monoclinic Hf2TiNiSi4 (space group #6); r2SCAN+rVV10; density of states within about 0.2 eV of the Fermi energy 0.467 states/eV per atom
hexagonal VSe (space group #194); GGA-PBEsol; density of states within about 0.2 eV of the Fermi energy 0.981 states/eV per atom; average electron speed at the Fermi level 2.493 10⁵ m/s; degree of spin polarisation around E_F 44.92 %; largest single-site spin moment (m_max) 1.762 μ_B; ΔE relative to the B1 phase -204.6 meV per atom
rhombohedral Ca3BN2Br3 (space group #155), ε_biax = +2% in the (0001) plane; r²SCAN; average electron effective mass 0.40 m0
MgGeSe3, freestanding sheet; r²SCAN; density of states within about 0.2 eV of the Fermi energy 0.409 states/eV per atom
monoclinic Pb3Zr2SnO9 (space group #8); SCAN (remark: doubtful); m_h* (harmonic average over directions) 0.984 m0
InB2P3 (space group Fmm2); r2SCAN+rVV10; theoretical density 3.305 g cm⁻³; mean nearest-neighbor separation 1.958 Å; lattice parameter along the a axis 7.136 Å; unit-cell edge length b 10.62 Å; lattice constant c 6.084 Å; mean P-site bond distance (CN = 2) 1.880 Å
Pb4HfZrSn2O12 (space group Amm2), -0.5% biaxial strain in the (100) plane; GGA-PBEsol; calculated lowest direct bandgap 2.421 eV
Ruddlesden-Popper Sr2SnO4 (space group #139), ε_biax = +2% in the (001) plane; GLLB-SC; calculated bandgap energy 5.25 eV; vs experiment: unstrained Sr2SnO4 (Cmce): optical gap = 4.6 eV (roughly, at an unstated temperature, by optical absorption)
RuRh (space group P2/m); GGA-PBE; density of states at the Fermi level 1.092 states/eV per atom
cubic SrTiO3 (space group Pm-3m); GGA-PBE (remark: without LO-TO splitting); top zone-centre optical mode 510 1/cm; vs experiment: highest zone-centre phonon = 544 cm⁻¹ (cubic perovskite, single crystal, 300 K, infrared ellipsometry)
rhombohedral ScGaN2 (space group #166); GGA-PBEsol; heat of formation -1.10 eV per atom
trigonal Ge2As2Te5 (space group #164), under uniaxial strain of +0.5% in the [11-20] direction; rev-vdW-DF2; mean transverse strain ε_trans -0.161 %
cubic CuO2 (space group #227); r²SCAN; total magnetic moment per atom 0.34 μB/atom
Ni2GaAl (space group P4/mmm); PW91; calculated bandgap energy 0.00 eV
o-HfO2 (space group #29), under uniaxial strain of +1% in the [100] direction; GGA-PBEsol; longest Hf–neighbour distance in the first coordination sphere 2.231 Å; mean transverse strain ε_trans -0.257 %
monoclinic GeSi2N4 (space group #11), applied [010]–[100] shear of +4.5%; GFN1-xTB (tight binding); average electron effective mass 0.97 m0
cubic perovskite KNbO3, +2% equibiaxial strain in (001), other strain components zero; HSE06@PBE; calculated lowest direct bandgap 3.952 eV
trigonal Co7Pd3 (space group #156); PET-OMat-S (machine-learned potential); B_0 179 GPa
orthorhombic InOBr (space group #59), under uniaxial strain of +3% in the [010] direction; PBE+D3(BJ) (remark: without LO-TO splitting); top zone-centre optical mode 552 1/cm
cubic SrRuO3 (space group #221); GGA-PBE (remark: not the ground state); density of states within about 0.2 eV of the Fermi energy 0.408 states/eV per atom; degree of spin polarisation around E_F -9.09 %; energy difference ΔE with respect to the Cmcm phase -8.76 meV per atom
antiperovskite Fe3GaC; PBE+D2; density of states within about 0.2 eV of the Fermi energy 0.832 states/eV per atom; degree of spin polarisation around E_F -58.16 %; largest single-site spin moment (m_max) 1.061 μ_B
tetragonal RbPbI2Br (space group #123), P = 3 GPa; PBE0@PBE; calculated lowest direct bandgap 2.176 eV
bct C (space group #139); PBE0; calculated bandgap energy 4.47 eV; vs experiment: C (diamond): band gap = 5.5 eV (indirect, CVD diamond, EELS)
NbW2TiSe8 (space group P3m1); r²SCAN; calculated bandgap energy 0.00 eV
tetragonal NbO2 (space group #88); GGA-PBE; V/N 11.9 Å3/atom
orthorhombic PbTiO3 (space group #38); GGA-PBE; calculated lowest direct bandgap 2.541 eV
SnAs2Se2Te2, freestanding sheet; r²SCAN (remark: doubtful); electron affinity (EA) 4.30 eV
rhombohedral In5Cl9 (space group #167); vdW-DF2; average electron effective mass 0.59 m0
L12 MnZn3 (space group Pm-3m), spins ferromagnetic; GGA-PBE; lattice parameter along the a axis 3.805 Å; theoretical density 7.568 g cm⁻³; mean nearest-neighbor separation 2.691 Å; vs experiment: MnZn3 (Pm-3m): a = 3.86 Å (diffraction)
rhombohedral Bi2FeAlO6 (space group #146), ε_biax = +2% in the (0001) plane; vdW-DF-cx (remark: not the ground state); total magnetic moment per atom 0.50 μB/atom
monoclinic BaSr2Zn3O6 (space group #5); rigid-ion Morse (force field); B_0 79 GPa
orthorhombic Ti2CuAl (space group #65), P = 6 GPa; GGA-PBEsol; density of states within about 0.2 eV of the Fermi energy 1.000 states/eV per atom; average electron speed at the Fermi level 3.116 10⁵ m/s